Calculated properties

Formula  Space group  Functional  Theoretical minimum direct band gap [eV]  measured
LiHfIrGe  F-43m  mTASK  2.218  -
2H-MoTe2  P63/mmc  DD-PBE0  1.245  smallest direct gap 1.06 eV (roughly, as the A exciton's energy, at an unstated temperature, by spectroscopic ellipsometry, on exfoliated multilayer flakes)